Calculated properties

## rutile-type calcium dibromide
SevenNet-0+D3(BJ) (machine-learned potential) results
volume: 33.2 Å³/atom
observed: CaBr2 (Pnnm): volume 32.74 Å³/atom (diffraction)

## K2V5O10 [P1]
PBE+U results
theoretical gap between filled and empty bands at the mesh's k-points, which can be wider than the band gap (0 if under 0.1 eV): 1.40 eV

## CoNiAl [Cm]
LDA results
remark: doubtful: it includes the strain energy of another functional's geometry
formation energy: -0.33 eV/atom

## Cs3Cl2Br [Immm]
PET-MAD-S 1.6 (machine-learned potential) results
formation energy: -2.21 eV/atom

## LiMgN [P42/mmc]
PBEsol results
density: 2.432 g/cm³
mean distance to the nearest neighbour: 2.157 Å
lattice constant a: 3.487 Å
lattice constant c: 5.081 Å
mean distance from the Mg site to its 3 nearest neighbours: 2.157 Å
observed: LiMgN (antifluorite type): density 2.41 g/cm³

## AgCu5Pb2 [Amm2]
SevenNet-l3i5 (machine-learned potential) results
remark: without LO-TO splitting
highest zone-center phonon: 191 cm-1

## Li6SiMoO8 [Pm]
PET-OMAD-S (machine-learned potential) results
bulk modulus: 63 GPa

## AgGaTe2 [I-42d]
LDA results
volume: 29.2 Å³/atom
observed: volume 29.51 Å³/atom (diffraction)

## Nb3MoCo8 [P-4m2], at 6 GPa
r²SCAN results
remark: doubtful: a missing or small moment may come from starting with too little spin, or none
density of states within about 0.4 eV of the Fermi level: 1.459 states/eV per atom

## MoSeS [C2/m], +2% biaxial strain in the (100) plane
rVV10 results
electron effective mass: 0.66 m_e

## Ba5Fe4CO13 [Pm]
PBE+U results
magnetic moment: 0.00 μB/atom

## tetragonal LaC2 [I4/mmm]
SevenNet-0 (machine-learned potential) results
lowest optical phonon at the zone centre (negative if imaginary): 184.6 cm⁻¹

## Mg5Zn3O8 [R3m], -2.25% biaxial strain in the (0001) plane
RPBE results
theoretical smallest direct gap: 2.576 eV

## ordered MnTe0.5Se0.5 [R-3m], [11-20], [0001] shear strain component = +1.5%
PBEsol results
largest spin moment on one atom: 3.880 μB
energy relative to the unstrained cell: 0.577 meV/atom
shear stress: 0.598 GPa

## magnesium zirconium trioxide [Cm], -2.4% (001) biaxial strain
CHGNet 0.3.0 (machine-learned potential) results
energy relative to the unstrained cell: 9.198 meV/atom
mean in-plane stress, positive in tension: -4.991 GPa

## Cs2CuO2 [I4/mmm]
PBEsol results
density of states within about 0.2 eV of the Fermi level: 0.704 states/eV per atom
spin polarisation near the Fermi level: -98.75 %
largest spin moment on one atom: 0.342 μB

## TaRuO4 [P21/c]
revPBE results
magnetic moment: 0.16 μB/atom

## ordered In0.5Ga0.5Sb [P3m1]
LDA results
volume: 30.4 Å³/atom

## Ga2Al2N3As [P3m1], [0001], [1-100] shear strain component = +3.6%
PBE results
energy relative to the unstrained cell: 2.965 meV/atom
shear stress: 1.902 GPa

## ScYN2 [P4/mmm]
r²SCAN results
hole mass (harmonic mean over directions): 0.364 m_e

## tin monocarbide [P-6m2]
PBE results
theoretical band gap: 0.00 eV

## beta′-AgZn, +0.5% strain applied along the [111] axis
PBE+D3 results
density of states within about 0.2 eV of the Fermi level: 0.250 states/eV per atom
mean Fermi velocity: 14.06 10⁵ m/s

## Hf4Co7Ge6 [Im-3m], +2.4% (110) biaxial strain
LDA results
remark: doubtful: the average over energy may be far from the value at the Fermi level itself, and can even change the other way
density of states within about 0.4 eV of the Fermi level: 0.489 states/eV per atom

## TaWTe4 [P-6m2]
rVV10 results
lowest optical phonon at the zone centre (negative if imaginary): 19.84 cm⁻¹